First-principles data

Mo3Ir in P-6m2
functional: r2SCAN
volume: 15 Å^3/atom

ordered Mg0.5Zn0.5O in R-3m
functional: PET-MAD-S 1.6 (machine-learned potential)
volume: 10 Å^3/atom

K in Im-3m, +2% strain applied along the [110] axis
functional: LDA
volume: 59 Å^3/atom
experiment: unstrained K (Im-3m): volume 71.77 Å³/atom (66 K, diffraction)

alpha-Sn in Fd-3m, +0.5% biaxial strain in the (001) plane
functional: GFN1-xTB (tight binding)
volume: 35 Å^3/atom
experiment: unstrained Sn (Fd-3m): volume 34.19 Å³/atom (diffraction)

cubic Laves phase CaAl2
functional: PBEsol
volume: 21 Å^3/atom
experiment: volume 21.49 Å³/atom (diffraction)

MgGeN2 in R-3m
functional: PBE
volume: 10 Å^3/atom

body-centered cubic V, under biaxial strain of -0.75% in the (110) plane
functional: r2SCAN
volume: 13 Å^3/atom
experiment: unstrained V (Im-3m): volume 13.83 Å³/atom (diffraction)

W5Ti3 in R32
functional: AM05
volume: 16 Å^3/atom

gamma-TiAl, +1% strain applied along the [110] axis
functional: MEAM (force field)
volume: 17 Å^3/atom

ZrCO4 in I4_1/amd
functional: LDA
volume: 9 Å^3/atom

LaPt2B2C in I4/mmm
functional: MACE-MPA-0 (machine-learned potential)
volume: 14 Å^3/atom

CaMg2P2 in P-3m1
functional: LDA
volume: 20 Å^3/atom

2H-SnS2 in P-3m1, +1% biaxial strain in the (0001) plane
functional: PBE+D3
volume: 24 Å^3/atom

AlB2-type MoB2
functional: rev-vdW-DF2
volume: 9 Å^3/atom
experiment: volume 8.27 Å³/atom (diffraction)

Hf3TiN4 in P4/mmm
functional: PBEsol
volume: 11 Å^3/atom

ordered Zn0.5Hg0.5Te in P-4m2
functional: PBE
volume: 33 Å^3/atom

NbMoN2 in Imm2
functional: PBEsol
volume: 10 Å^3/atom

LaAuGe in P6_3mc, +1.6% strain applied along the [0001] axis
functional: r2SCAN
volume: 24 Å^3/atom
experiment: unstrained LaAuGe (P63mc): volume 23.45 Å³/atom (diffraction)

LiNCO in R3m
functional: r2SCAN
volume: 11 Å^3/atom

B2NAs in P-4m2, -3% uniaxial strain along [110]
functional: GFN1-xTB (tight binding)
volume: 9 Å^3/atom

Cs2RbCl3 in P-3m1
functional: PET-OMAD-S (machine-learned potential)
volume: 32 Å^3/atom

LuScP2O8 in I-4m2
functional: PBEsol
volume: 11 Å^3/atom

β1-Ni3Si, -0.8% strain applied along the [110] axis
functional: PBE
volume: 11 Å^3/atom

cubic BaF2 in Fm-3m
functional: PBE
volume: 20 Å^3/atom
experiment: volume 19.86 Å³/atom (diffraction)